{"compound": "orthorhombic ordered NiGe0.5Si0.5", "space_group": "Pmmn, #59", "method": "DFT-r2SCAN", "bulk modulus B0 [GPa]": 164}
{"compound": "tetragonal Pt4V3", "space_group": "I4/mmm, #139", "method": "DFT-r2SCAN", "bulk modulus B0 [GPa]": 221}
{"compound": "Ca3WO6", "space_group": "P21/c", "method": "r2SCAN+rVV10", "calculated bandgap [eV]": 3.6, "measured": "band gap 3.6 eV (powder, diffuse reflectance)"}
{"compound": "tetragonal Be5O4Te", "space_group": "P-421m, #113", "method": "r2SCAN+rVV10", "remark": "no self-trapped carrier was found", "energy gain upon hole self-trapping [eV]": 0.00}
{"compound": "orthorhombic Ga8Pd3Sm3", "space_group": "Immm, #71", "system": "(001)-oriented surface", "method": "DFT-r2SCAN", "r2SCAN energy change on adsorption of H2 without dissociation [eV]": -0.17}
{"compound": "cubic TiCu4Te4", "space_group": "P-43m, #215", "method": "r2SCANh", "average volume per atom [Å³ per atom]": 24}
{"compound": "cubic Co7Ti4Si4", "space_group": "Fd-3m, #227", "method": "DFT-r2SCAN", "volumetric mass density [g cm⁻³]": 6.59, "formation energy with respect to competing phases [meV atom⁻¹]": 46, "atomization energy per atom [eV/atom]": 5.35, "DOS at EF [per eV per atom]": 0.38}
{"compound": "hexagonal Mo4Mg3N8", "space_group": "P63/mmc, #194", "system": "(10-12)-oriented surface", "method": "DFT-r2SCAN", "work function φ [eV]": 4.5}
{"compound": "monoclinic GaZnNi20V6", "space_group": "P21/m, #11", "system": "(001)-oriented surface", "method": "RPBE", "remark": "on (001), C next to Ni, O to Ni and Zn", "RPBE energy of CO2 fragments coadsorbed on neighboring sites [eV]": -0.17}
{"compound": "monoclinic ZrPbO4", "space_group": "P2/c, #13", "system": "(110)-oriented surface", "method": "DFT-r2SCAN", "specific surface energy [J/m^2]": 1.2}
{"compound": "trigonal CoMnAs2", "space_group": "P-3m1, #164", "system": "(01-11)-oriented surface", "method": "DFT-r2SCAN", "work function φ [eV]": 4.8}
{"compound": "monoclinic CaLiB9", "space_group": "C2/m, #12", "system": "(001)-oriented surface", "method": "DFT-r2SCAN", "specific surface energy [J/m^2]": 1.9}
{"compound": "trigonal Al7In7ScAgO24", "space_group": "P3m1, #156", "method": "r2SCANh", "volumetric mass density [g cm⁻³]": 5.80}
{"compound": "orthorhombic CeLiRbO3", "space_group": "Cmcm, #63", "method": "DFT-r2SCAN", "ε_STH − ε_VBM [eV]": 1.19, "energy gain upon hole self-trapping [eV]": 0.41}
{"compound": "cubic In16IrSb16", "space_group": "I-43m, #217", "method": "r2SCAN+rVV10", "remark": "the magnetic order is undecided", "net magnetization [μB per atom]": 0.0}
{"compound": "Y2Zr7N10", "space_group": "P-1", "method": "DFT-r2SCAN", "bulk modulus B0 [GPa]": 215}
{"compound": "rhombohedral ZrZnO3", "space_group": "R3c, #161", "method": "DFT-r2SCAN", "bulk modulus B0 [GPa]": 174}
{"compound": "tetragonal AlGa2Ta", "space_group": "I-4m2, #119", "method": "RPA on RPBE's orbitals, for r2SCAN's lowest face", "RPA surface energy [J/m^2]": 1.67}
{"compound": "tetragonal Sn3AuSe2", "space_group": "I4/mmm, #139", "method": "r2SCAN+rVV10", "E_f [eV/atom]": -0.3}
{"compound": "monoclinic Ru3NiSb8", "space_group": "P2/m, #10", "method": "DFT-r2SCAN", "E_f [eV/atom]": -0.2}
{"compound": "rhombohedral Bi4Ca12K3Se3Br9", "space_group": "R32, #155", "method": "DFT-HSE06", "calculated bandgap [eV]": 2.3}
{"compound": "SrTi3O7", "space_group": "Cm", "method": "DFT-r2SCAN", "ε_STH − ε_VBM [eV]": 1.72, "energy gain upon hole self-trapping [eV]": 0.62}
{"compound": "orthorhombic AlThBaP3", "space_group": "Pnma, #62", "method": "r2SCANh", "calculated minimum vertical gap between the valence and conduction bands [eV]": 0.97, "volumetric mass density [g cm⁻³]": 5.47, "formation energy with respect to competing phases [meV atom⁻¹]": 19}
{"compound": "rhombohedral NdBa2N2", "space_group": "R-3m, #166", "method": "r2SCAN+rVV10", "average volume per atom [Å³ per atom]": 26}
{"compound": "trigonal CuRu4", "space_group": "P-3m1, #164", "method": "DFT-r2SCAN", "shear modulus μ [GPa]": 145, "Young's modulus of elasticity [GPa]": 371}
{"compound": "tetragonal Nb2N3", "space_group": "P-4m2, #115", "system": "(001)-oriented surface", "method": "the study of adsorption in HSE06+D4 (starting from r2SCAN's structures)", "energy change on hydrogen adsorption using the HSE06 hybrid functional with Grimme's D4 dispersion [eV]": -1.35}
{"compound": "tetragonal ordered Mg0.9375Cd0.0625O", "space_group": "P4/mmm, #123", "method": "DFT-HSE06", "E_f [eV/atom]": -2.7}
{"compound": "tetragonal Ru16Si16H", "space_group": "I4/mmm, #139", "system": "spin-unpolarized", "method": "DFT-r2SCAN", "volumetric mass density [g cm⁻³]": 8.56, "atomization energy per atom [eV/atom]": 5.95, "DOS at EF [per eV per atom]": 0.151}
{"compound": "orthorhombic Ti2Si3S", "space_group": "Cmcm, #63", "method": "DFT-r2SCAN", "average volume per atom [Å³ per atom]": 15}
{"compound": "trigonal Ga4Cd2Y3Ge2", "space_group": "P-3m1, #164", "system": "(01-13)-oriented surface", "method": "DFT-r2SCAN", "work function φ [eV]": 4.2}
{"compound": "TlAg6Sc5(SeO4)12", "space_group": "C2/m", "method": "DFT-HSE06", "calculated bandgap [eV]": 2.8}
{"compound": "hexagonal W8TaKSe6S12", "space_group": "P63/mmc, #194", "method": "r2SCAN+rVV10", "weighted surface energy of the Wulff shape [J/m^2]": 0.36, "dominant facet family's share of the equilibrium crystal shape (ECS) area [%]": 69, "flatness of the Wulff construction": 7.19, "particle elongation (Gibbs–Wulff construction)": 1, "5 nm particle formation energy [eV/atom]": -0.768}